crystal & symmetry & system & experimental value & functional & volume per atom [Å^3/atom] \\
\hline
WVS4 (tungsten vanadium sulfide) & P-6m2 & -1% equibiaxial strain in (0001) & - & PBE+D3(BJ) & 16.7 \\
In3P2As & P3m1 & - & - & revPBE+D3(BJ) & 26.6 \\
Sn2SSeTe2 & C2/m & - & - & SevenNet-0 (machine-learned potential) & 30.3 \\
SnMgS2 & P4/mmm & - & - & rVV10 & 22.2 \\
ZnTe & F-43m & +1.6% biaxial strain in the (001) plane & unstrained ZnTe (F-43m): volume = 28.22 Å³/atom (diffraction) & PBE+D3(BJ) & 28.5 \\
CoCl2 (cobalt dichloride) & C2/m & - & CoCl2 (R-3m): volume = 21.09 Å³/atom (diffraction) & r2SCAN+rVV10 & 20.5 \\
α-trisilicon tetranitride & - & -1% uniaxial deformation along [0001] & unstrained Si3N4 (P31c): volume = 10.49 Å³/atom (diffraction) & GFN1-xTB (tight binding) & 11.4 \\
intermetallic TiPt & R-3m & - & TiPt (Pm-3m): volume = 16.26 Å³/atom (diffraction) & EAM (force field) & 16.0 \\
L12 zirconium trialuminide & - & - & ZrAl3 (I4/mmm): volume = 17.34 Å³/atom (diffraction) & MACE-MPA-0 (machine-learned potential) & 17.1 \\
α-PbO2-type magnesium difluoride & - & - & MgF2 (P42/mnm): volume = 10.73 Å³/atom (diffraction) & GGA-PBEsol & 10.8 \\
CuSn5O6 (copper tin oxide) & P4mm & +2.4% equibiaxial strain in (001) & - & rev-vdW-DF2 & 17.5 \\
Zr2CN & R-3m & +1.5% biaxial strain in the (0001) plane & - & GGA-PBE & 12.9 \\